DFT results

| Formula | Space group | Case | Functional | Result | expt. |
|---|---|---|---|---|---|
| CdPb₄SSe₄ | I4/m | - | rSCAN | calculated smallest direct gap 1.231 eV | - |
| KLaSn₂O₆ | I-42m | -1% (001) biaxial strain | HSE06@PBE | calculated smallest direct gap 3.515 eV | - |
| chalcopyrite copper gallium ditelluride | I-42d | -0.5% uniaxial deformation along [110] | B1WC | calculated smallest direct gap 1.253 eV | unstrained CuGaTe2 (chalcopyrite, I-42d): band gap = 1.23 eV |
| ordered NbReS₃.₅Te₀.₅ | Pm | +0.5% uniaxial deformation along [010] | HSE06+D3 | calculated smallest direct gap 1.615 eV; energy relative to the unstrained cell 0.262 meV/atom; uniaxial stress, positive in tension 1.027 GPa | - |
| In3Al2P5 | R3m | -3% biaxial strain in the (11-20) plane, other dimensions held | DFT-LDA | calculated smallest direct gap 1.348 eV | In3Al2P5 (alloy, P63mc): band gap = 2.23 eV (nanostructure, 300 K, photoluminescence) |
| ordered ZnSe₀.₂₅Te₀.₅S₀.₂₅ | Cm | -0.8% uniaxial deformation along [001] | optB88-vdW | calculated smallest direct gap 1.010 eV | - |
| CaSbTe₃ | R-3 | - | HSE06+D3(BJ) | calculated smallest direct gap 1.668 eV | - |
| C₂Cl₄N₃P | Cmcm | - | DD-PBE0 | calculated smallest direct gap 6.440 eV | - |
| Cu₅PS₄Cl₂ | Amm2 | - | HSE | calculated smallest direct gap 2.592 eV | - |
| ordered Sc₀.₂₅Ga₀.₅Al₀.₂₅N | Pm | - | GW (G₀W₀@PBE) | calculated smallest direct gap 3.916 eV | - |
| anatase TiO2 | I41/amd | -3% biaxial strain in the (001) plane, other dimensions held | PBE0 | calculated smallest direct gap 5.050 eV | unstrained TiO2 (anatase, I41/amd): smallest direct gap = 3.98 eV (experiment quoted from earlier work) |
| calcium squarate (CaC₄O₄) | I4₁/amd | +1.6% [100] uniaxial strain, lateral dimensions fixed | HSE | calculated smallest direct gap 5.589 eV; energy relative to the unstrained cell 0.842 meV/atom; uniaxial stress, positive in tension 1.561 GPa | - |
| C₂₀H₁₉NO₄ | P-1 | under biaxial strain of -3.6% in the (010) plane, other dimensions fixed | RS-DDH | calculated smallest direct gap 3.714 eV | - |
| ZrSnPt₂Se₈ | P1 | -2% (001) biaxial strain | r²SCANh | calculated smallest direct gap 1.450 eV | - |
| indium orthotantalate (InTaO₄) | Cmcm | under biaxial strain of -2.4% in the (001) plane, other dimensions fixed | M06-SX | calculated smallest direct gap 5.604 eV | - |
| CaSn₂Te₃ | P-3m1 | - | B3LYP | calculated smallest direct gap 1.600 eV; median energy of the optical transitions 3.587 eV | - |